{"formula": "CsBa₃VAs₄", "sg": "P4̄3n", "case": "temperature: 300", "xc": "Boltzmann equation in PET-MAD, on a structure that the potential relaxed and DFT didn't", "share of the lattice thermal conductivity that is tunnelling between modes at 300 K by the Boltzmann equation in a learned potential [%]": 31.36, "share of the heat-carrying phonons' scattering that is by four-phonon collisions at 300 K by the Boltzmann equation in a learned potential [%]": 7.4, "free path beyond which half of the heat is carried at 300 K by the Boltzmann equation in a learned potential [nm]": 38.9, "lattice thermal conductivity along a at 300 K by the Boltzmann equation in a learned potential [W/(m K)]": 0.67, "lattice thermal conductivity along b at 300 K by the Boltzmann equation in a learned potential [W/(m K)]": 0.67, "lattice thermal conductivity along c at 300 K by the Boltzmann equation in a learned potential [W/(m K)]": 0.67}
{"formula": "CsSrAsO3", "sg": "P21/c", "xc": "r2SCAN", "density [g/cm³]": 4.42, "cohesive energy [eV/atom]": 4.49}
{"formula": "Ag₂TiO₃ (silver titanate)", "sg": "P6₃", "xc": "r²SCAN+U", "magnetic moment [μB per atom]": 0.0}
{"formula": "CaPb2SnTe4", "sg": "R-3m", "case": "(01-18) surface", "xc": "r2SCAN", "ionization energy [eV]": 4.5}
{"formula": "ordered BeSe₀.₅S₀.₅", "sg": "P4̄2c", "xc": "r2SCAN", "density [g/cm³]": 3.39, "energy above competing phases [meV/atom]": 13, "cohesive energy [eV/atom]": 4.33}
{"formula": "NaMn2Ge2", "sg": "I4/mmm", "xc": "revTPSS", "magnetic moment [μB per atom]": 0.0}
{"formula": "Ag₂MgSnS₄", "sg": "I4̄", "case": "temperature: 300", "xc": "r²SCAN+rVV10", "lattice thermal conductivity along c at 300 K by the Boltzmann equation in r2SCAN [W/(m K)]": 0.55}
{"formula": "Hf2Nb2Te", "sg": "P4/nmm", "xc": "r²SCAN+rVV10", "volume [Å³ per atom]": 22}
{"formula": "BaTaN₂", "sg": "P4/nmm", "xc": "PBEsol", "density [g/cm³]": 8.60, "energy above competing phases [meV/atom]": 121, "states at Fermi level [per eV per atom]": 0.57}
{"formula": "AlSb (aluminum antimonide)", "sg": "Pm3̄n", "case": "(211) face", "xc": "r2SCAN", "surface energy [J/m²]": 0.4}
{"formula": "2H-vanadium ditelluride", "sg": "P6₃/mmc", "xc": "r²SCAN+rVV10", "bulk modulus [GPa]": 34}
{"formula": "Ba₂Mg₂TiP₄", "sg": "P4₂/mcm", "xc": "r²SCAN+rVV10", "formation energy [eV per atom]": -1.1}
{"formula": "(110) ordered ZnIn₃.₇₅Ga₀.₂₅ON₄ surface", "sg": "P1", "xc": "r²SCAN+rVV10", "surface energy [J/m²]": 1.5}
{"formula": "CuZnAuSiTe₄", "sg": "I4̄", "case": "temperature: 600, bands: hse06, carriers: holes, doping: 19", "xc": "strained cells' levels (r²SCAN, without spin-orbit coupling)", "holes' deformation potential [eV]": 2.3}
{"formula": "Hf₂TaPt₆", "sg": "Cmcm", "xc": "r2SCAN", "density [g/cm³]": 18.82, "energy above competing phases [meV/atom]": 31, "cohesive energy [eV/atom]": 7.11, "states at Fermi level [per eV per atom]": 0.30}
{"formula": "ScMg4Al3B16", "sg": "P6/mmm", "case": "(0001) surface", "xc": "r2SCAN", "surface energy [J/m²]": 1.9}
{"formula": "Cr₂S₃ (chromium(III) sulfide)", "sg": "R3̄c", "xc": "r2SCAN", "largest atomic moment [μB]": 2.79, "magnetisation [T]": 0.82, "lead of parallel spins over the best other order [meV per magnetic atom]": 23, "experiment": "Cr2S3 (β, R-3): ordered moment 1.72 μB (for Cr, 4.2 K, Cr I site)"}
{"formula": "CoNiBe₂", "sg": "I4/mmm", "xc": "r2SCAN", "magnetic moment [μB per atom]": 0.0}
{"formula": "Ti₂TlC", "sg": "P6₃/mmc", "xc": "r2SCAN", "formation energy [eV per atom]": -0.7}
{"formula": "CsCdTe₂", "sg": "P2₁/c", "xc": "r²SCAN+rVV10", "density [g/cm³]": 5.28, "energy above competing phases [meV/atom]": 191, "cohesive energy [eV/atom]": 2.44, "states at Fermi level [per eV per atom]": 0.22}
{"formula": "ordered W₀.₅Mo₀.₅Te₂", "sg": "Cm", "xc": "r2SCAN", "magnetic moment [μB per atom]": 0.0}
{"formula": "LiCuGe₂Te₃", "sg": "Cm", "xc": "HSE06", "static dielectric constant": 72}
{"formula": "Rb3KAu4Zn4", "sg": "P-3m1", "xc": "r2SCAN", "volume [Å³ per atom]": 31}
{"formula": "Zn₂AuAlTe₄", "sg": "I4̄2m", "case": "temperature: 300", "xc": "r2SCAN", "lattice thermal conductivity in its best direction at 300 K by the Boltzmann equation in r2SCAN [W/(m K)]": 1.52, "mean lattice thermal conductivity with one isotope of each element at 300 K by the Boltzmann equation in r2SCAN [W/(m K)]": 1.41, "share of the heat-carrying phonons' scattering that is by four-phonon collisions at 300 K by the Boltzmann equation in r2SCAN [%]": 28.4, "free path beyond which half of the heat is carried at 300 K by the Boltzmann equation in r2SCAN [nm]": 21.4, "lattice thermal conductivity along a at 300 K by the Boltzmann equation in r2SCAN [W/(m K)]": 1.52, "lattice thermal conductivity along b at 300 K by the Boltzmann equation in r2SCAN [W/(m K)]": 1.52}
{"formula": "GdSiBO₅", "sg": "P3₁", "xc": "Boltzmann equation in r²SCAN", "remark": "without scattering by spins", "ratio of the best direction's lattice thermal conductivity to the worst's at 300 K by the Boltzmann equation in r2SCAN": 1.64, "lattice thermal conductivity in its worst direction at 300 K by the Boltzmann equation in r2SCAN [W/(m K)]": 3.13, "mean lattice thermal conductivity in r2SCAN at 300 K [W/(m K)]": 3.8}
{"formula": "ε-Cu₃Sn", "sg": "Pmmn", "xc": "r2SCAN", "mean linear thermal expansion at 300 K in the full quasi-harmonic approximation by r2SCAN [10⁻⁶/K]": 22.6, "share of the positive part of the expansion at 300 K that modes with a negative Grüneisen parameter cancel, by r2SCAN [%]": 0.00, "product of Young's modulus and the square of r2SCAN's mean linear expansion at 300 K [J/(m³ K²)]": 45.0, "experiment": "linear thermal expansion coefficient 19 10⁻⁶/K (polycrystal, 293 K, push-rod dilatometry from -50 to 200 C)"}
{"formula": "Be₃As₂ (beryllium arsenide)", "sg": "Ia3̄", "case": "temperature: 900, bands: hse06, carriers: holes, doping: 19", "xc": "phonons at Γ and the response to a field (r²SCAN)", "static permittivity, as AMSET was given it": 16.5, "polar phonon's effective energy [meV]": 57}
{"formula": "alpha-quartz-type boron phosphate", "xc": "r²SCAN+rVV10", "formation energy [eV per atom]": -2.5}
{"formula": "CsLuSnS₄", "sg": "P1̄", "xc": "HSEsol", "volume [Å³ per atom]": 29}
{"formula": "RbCuS₂", "sg": "Cmcm", "xc": "HSE06", "calculated least direct gap [eV]": 2.12}
{"formula": "BaNbO₃", "sg": "R3̄m", "xc": "r²SCAN+rVV10", "density [g/cm³]": 6.19, "energy above competing phases [meV/atom]": 223, "cohesive energy [eV/atom]": 6.48, "states at Fermi level [per eV per atom]": 0.16}
{"formula": "(111) Ba₆Sn₂NH surface", "sg": "Fm3̄m", "xc": "r2SCAN", "surface energy [J/m²]": 0.5}